Computed values

LDA gives RbNa₅H₆ (P-62m, no. 189) a V/N of 14.9 Å³/atom.

LDA gives KNaLiAs (R3m, no. 160) a V/N of 26.0 Å³/atom.

r2SCAN gives Cs₂AgRhCl₆ (P-3m1, no. 164) a V/N of 29.5 Å³/atom.

r2SCAN+D3(BJ) predicts that ordered Ag₂Te₀.₅Se₀.₅ (P4mm, no. 99) has a V/N of 24.9 Å³/atom.

r2SCAN predicts that AlAsO₄ (Cmmm, no. 65) has a V/N of 8.9 Å³/atom. Measurements on AlAsO4 (P3121) find a volume of 13.61 Å³/atom (173 K, diffraction).

PBEsol predicts that Zr2Pt2GeC (R3m) has a V/N of 17.8 Å³/atom.

r2SCAN predicts that Pb₂Hg₂Se₃Te (P3m1, no. 156) has a V/N of 35.5 Å³/atom.

OFR2 predicts that SrTiSb (I4/mmm, no. 139) (under biaxial strain of +1% in the (110) plane) has a V/N of 27.4 Å³/atom.

GFN1-xTB (tight binding) predicts that InGaAlP3 (C2221) has a V/N of 23.0 Å³/atom.

SCAN+rVV10 gives CaH₂ (P4₂/mnm, no. 136) a V/N of 15.5 Å³/atom. As measured, CaH2 (Pnma) has a volume of 12.23 Å³/atom (293 K, diffraction).

MS2 gives NbAuAl (P6₃/mmc, no. 194) a V/N of 16.5 Å³/atom.

PET-OMat-S (machine-learned potential) predicts that CuIn₂SnBi (P3m1, no. 156) has a V/N of 26.6 Å³/atom.

r2SCAN gives AlRhPdZn (Imm2, no. 44) a V/N of 13.6 Å³/atom.

HSE06 gives L12 Pt3In (Pm-3m) a V/N of 16.1 Å³/atom. Measurements on it find a volume of 15.86 Å³/atom (diffraction).

r2SCAN predicts that HfPdAgAl (F-43m, no. 216) has a V/N of 16.9 Å³/atom.

r2SCAN gives Pb₃Si₅ (R3m, no. 160) a V/N of 27.1 Å³/atom.

PET-MAD-S 1.6 (machine-learned potential) gives SrPt2 (Fd-3m) a V/N of 20.0 Å³/atom.

PBEsol predicts that calcite-type GaBO₃ (R-3c, no. 167) (uniaxial strain ε = +1.6% along [0001]) has a V/N of 8.7 Å³/atom. When unstrained GaBO3 (R-3c) is measured, the volume is 8.53 Å³/atom (100 K, diffraction).

PBEsol predicts that Sr₂RuGaO₆ (Fm-3m, no. 225) (remark: not the ground state) has a V/N of 11.8 Å³/atom.

r2SCAN gives In₂Ga₃N₃Sb₂ (R3m, no. 160) a V/N of 18.7 Å³/atom.

r2SCAN+rVV10 gives Sr₂CuIrIn₄ (Amm2, no. 38) a V/N of 23.8 Å³/atom.

PET-OMAD-S (machine-learned potential) gives ScAlN2 (P4/nmm) (at 1.5 GPa) a V/N of 9.8 Å³/atom.

PET-OMat-S (machine-learned potential) gives TiNiCo₅ (P4/mmm, no. 123) a V/N of 12.3 Å³/atom.

r2SCAN gives ordered Sn₀.₅Ge₀.₂₅Si₀.₂₅ (Pmm2, no. 25) (uniaxial strain ε = -0.75% along [010]) a V/N of 27.7 Å³/atom.

rVV10 gives YClI₂ (C2/m, no. 12) a V/N of 39.5 Å³/atom.

PBEsol gives famatinite Cu₃SbS₄ a V/N of 18.9 Å³/atom. Experiment gives it a volume of 19.49 Å³/atom (diffraction).

HSE06 predicts that CaPtGeSi2 (Fmm2) has a V/N of 18.3 Å³/atom.

WC gives LaPtZn (P-6m2) a V/N of 21.7 Å³/atom.

HSE06 gives EuAg₃Ga (I4mm, no. 107) (remark: doubtful: it relaxed to a cell whose proportions differ from the given one's by over 8%) a V/N of 22.9 Å³/atom.

PBEsol gives Ti₄Zn (I4/mmm, no. 139) a V/N of 16.0 Å³/atom.

HSE06 predicts that BaCu₂O₂ (I4₁/amd, no. 141) has a V/N of 16.6 Å³/atom. In experiments on it, the volume is 16.48 Å³/atom (diffraction).

r2SCAN+D3(BJ) predicts that Ta2V3Al (R-3m) has a V/N of 14.8 Å³/atom.